compound; space group; system; theory; calculated lowest direct bandgap [eV]; experiment
Al2NbS8Ta; C2; (001) plane strained biaxially by +3%, remaining dimensions unchanged; HSE06@PBE; 2.682; -
Al2N7Sc2Y3; R3m; -; PBE; 0.939; -
cubic perovskite BaO3Ti; -; pressurized to 6 GPa; PBEsol; 1.873; BaO3Ti (Pm-3m) at ambient pressure: band gap = 3.41 eV (thermal gap from high-temperature equilibrium conductivity (above 600 C), conductivity minimum vs PO2)
SnGe5Se2Te4; Cm; -; HSE06@PBE; 0.936; -
BiScSe2Te; R3m; keeping the BiGaSe2Te lattice; PBE+D3(BJ); 0.584; -
HfO6Sr2Zr; P4/mmm; -; HSE06; 5.330; -
wurtzite CdSe; P6_3mc; -; GW (G₀W₀@PBE); 1.216; band gap = 1.7 eV (bulk)
ordered Mg0.2Zn0.8O; R3m; (0001) plane strained biaxially by +4.5%; PBE; 0.774; Mg0.2Zn0.8O (alloy, Fm-3m): smallest direct gap = 4.73 eV (film, abstract says band gap)
GaTe; P6_3mc; -; HSE06@PBE; 1.085; GaTe (P63/mmc): smallest direct gap = 1.45 eV (film, optical transmission)
Al3As2GaSb2; Fmm2; -; HSE06@PBE; 1.077; -
chlorargyrite (AgCl); -; under uniaxial strain of -0.8% in the [001] direction; PBE; 2.896; unstrained AgCl (Fm-3m): smallest direct gap = 5.15 eV
C6GeSi5; P3m1; -; PBEsol; 2.993; -
pre-perovskite O3PbTi; -; -; HSE06; 3.467; -
ordered GaSe0.75S0.25; P3m1; (0001) plane strained biaxially by -3.6%, remaining dimensions unchanged; PBE0@PBE; 3.204; -
O2Ti; P4_2/nmc; keeping the HfO2 lattice; MS2; 2.484; unstrained O2Ti (anatase, I41/amd): smallest direct gap = 3.98 eV (experiment quoted from earlier work)
ordered HfS0.5Se1.5; C2; -; PBE; 1.994; HfS0.5Se1.5 (alloy, P-3m1): band gap = 1.35 eV (300 K, optical absorption edge)
antifluorite K2Te; -; pressurized to 4 GPa; GW (G₀W₀@LDA); 4.157; -
ordered AlP0.5As0.5; R3m; (0001) plane strained biaxially by +1.2%; WC; 1.986; -
ordered Ga0.6Al0.4Sb; R3m; pressurized to 6 GPa; PBE; 0.607; Ga0.6Al0.4Sb (alloy, F-43m): band gap = 1.16 eV (300 K, cast ingot, p-type 8.6e17 to 2.8e18 cm-3, optical)
ordered Mg0.75Cd0.25F2; Cmmm; under uniaxial strain of +3% in the [100] direction; PBE0@PBE; 8.125; -
GeHf2O6; C222; pressurized to 0.5 GPa; HSE06@PBE; 6.221; -
Zn3SSeTe; Cm; -1.6% uniaxial strain along [010]; HSE06@PBE; 1.787; -
C7Sn; P-43m; -; revPBE; 1.493; -
MgPb2Se2Te; Imm2; (010) plane strained biaxially by +1.5%; PBE0@PBE; 1.804; -
AgCs2I6In double perovskite; -; -; HSE06; 0.164; -
ordered Mg0.5Zn0.5O; Pmn2_1; keeping the CdZnO2 lattice; PBE0@PBE; 3.663; Mg0.5Zn0.5O (alloy, P63mc): band gap = 4.5 eV (film)
Ga2InN3; Cm; -; PBE+D3(BJ); 0.587; -
As2O7Zn2; C2/m; -; PBEsol; 2.112; -
rock-salt SrO; Fm-3m; -; GW (G₀W₀@PBE); 5.044; smallest direct gap = 5.79 eV (NaCl type, single crystal, 2 K, direct gap at X point)
CdSeTeZn; Pm; -; HSE06@PBE; 1.338; -
Dion–Jacobson layered perovskite CsLaNb2O7; -; -; HSE06@PBE; 3.777; -
GeO6SnZn2; R3; (0001) plane strained biaxially by +1.5%; HSE06@PBE; 2.761; -